Compound & Space group & System & experimental value & Method & Remark & Result \\
\hline
Ga3Al2As4Bi & R3m & - & - & DFT-PBE & - & E_f -0.28 eV per atom \\
CdPbPSb & R3m & - & - & DFT (r2SCAN) & doubtful: it includes the strain energy of another functional's geometry & E_f 0.12 eV per atom \\
Ta3Hg & Pm-3m & - & - & revPBE & - & electronic DOS in a window of about ±0.2 eV centered on the Fermi energy 1.173 states/eV per atom; average band velocity magnitude at EF 3.916 10⁵ m/s \\
KScTi2O6 & P4/mmm & - & - & DFT-PBEsol & - & mean atomic volume 11.3 Å³ per atom \\
Ga2AlAs3 & Cm & - & - & PET-OMat-S (machine-learned potential) & without LO-TO splitting & highest Γ-point phonon frequency 359 1/cm \\
Ba2TiSnO6 & Amm2 & uniaxial strain ε = -2% along [001] & - & DFT (r2SCAN) & - & effective mass of electrons 0.45 m_0 \\
vanadium(IV) sulfide & P-3m1 & - & - & rev-vdW-DF2 & - & softest optical mode frequency at q = 0 (negative if unstable) 249.0 1/cm \\
greenockite (cadmium monosulfide) & - & - & CdS (F-43m): highest zone-centre phonon 246 cm⁻¹ (film, 4.1 nm, 100 K, in situ resonant Raman) & DFT-PBE & without LO-TO splitting & highest Γ-point phonon frequency 280 1/cm \\
langasite-type Sr3Al3Si2TaO14 & - & keeping the Sr3Ga3Si2TaO14 lattice & - & DFT-PBEsol & - & mean nearest-neighbour (NN) spacing 1.823 angstrom; mean bond length between the Al site and its 4 nearest neighbours 1.786 angstrom \\
zinc blende indium monophosphide & - & - & band gap 1.34 eV (zinc blende, 300 K) & GW (G0W0@PBE) & - & theoretical band gap Eg 0.89 eV \\
Pt3CdO6 & Cmmm & - & - & DFT (r2SCAN) & - & E_f -0.85 eV per atom \\
monoclinic zirconium(IV) oxide & - & - & volume 11.74 Å³/atom (diffraction) & PET-OMat-S (machine-learned potential) & - & mean atomic volume 12.0 Å³ per atom \\
ordered InP0.25As0.75 & I-42m & - & - & mBJ & - & effective mass of electrons 0.06 m_0 \\
PbZn2PSb & P4mm & at 4 GPa & - & DFT (r2SCAN) & - & a 3.923 angstrom; lattice constant c 7.639 angstrom; crystallographic density Dx 6.930 g/cm³; mean nearest-neighbour (NN) spacing 2.639 angstrom; smallest first-neighbour distance of phosphorus 2.500 angstrom; longest center-to-vertex distance in the P coordination polyhedron 2.500 angstrom \\
Eu2MgO3 & Immm & under biaxial strain of -0.8% in the (010) plane & - & DFT-PBEsol & - & longest center-to-vertex distance in the Eu coordination polyhedron 2.525 angstrom; lattice strain perpendicular to the (010) planes 0.415 % \\
MoRe & P3m1 & at 8 GPa & - & DFT-PBE & - & a 2.755 angstrom; lattice constant c 9.159 angstrom; crystallographic density Dx 15.56 g/cm³; mean nearest-neighbour (NN) spacing 2.726 angstrom; smallest first-neighbour distance of molybdenum 2.755 angstrom; longest center-to-vertex distance in the Mo coordination polyhedron 2.865 angstrom \\
GaAlNSb & Pmm2 & - & - & DFT-PBEsol & doubtful & E_f -0.20 eV per atom \\
GaSbTe3 & R3m & - & - & PBE+D3(BJ) & - & crystallographic density Dx 6.673 g/cm³; mean nearest-neighbour (NN) spacing 2.901 angstrom; a 4.125 angstrom; lattice constant c 29.10 angstrom; mean bond length between the Ga site and its 6 nearest neighbours 2.884 angstrom \\
ordered Ge0.25Si0.75C & P3m1 & keeping the SnSi3C4 lattice & - & GW (G0W0@PBE) & - & theoretical band gap Eg 2.70 eV \\
TaSe4 & P4/mcc & - & - & DFT-PBEsol & - & mean atomic volume 22.0 Å³ per atom \\
ordered Sn0.5Si0.5O2 & P-3m1 & - & - & RPBE & - & mean atomic volume 22.6 Å³ per atom \\
CdPbSe2 & R-3m & - & - & DFT (LDA) & - & bulk modulus 69 GPa \\
Pb2SnTiO6 & Pmm2 & - & - & DFT-PBE & - & E_f -1.88 eV per atom \\
Pb4SnSe5 & I4/mmm & under biaxial strain of -1.2% in the (001) plane & - & DFT-PBEsol & - & mean atomic volume 27.4 Å³ per atom \\